{"formula": "HfPtS4", "sg": "#10", "xc": "rev-vdW-DF2", "calculated smallest direct gap [eV]": 0.896}
{"formula": "GeSi3", "sg": "Cm", "case": "-3% biaxial strain in the (001) plane, other dimensions held", "xc": "PBE+rVV10L", "calculated smallest direct gap [eV]": 0.331}
{"formula": "KLaTiO4", "sg": "#129", "case": "+0.8% (001) biaxial strain", "xc": "LDA", "calculated smallest direct gap [eV]": 2.433, "lab value": "unstrained KLaTiO4 (P4/nmm): band gap = 4.09 eV (powder)"}
{"formula": "AlBSb2", "case": "freestanding sheet", "xc": "rSCAN", "calculated smallest direct gap [eV]": 1.204}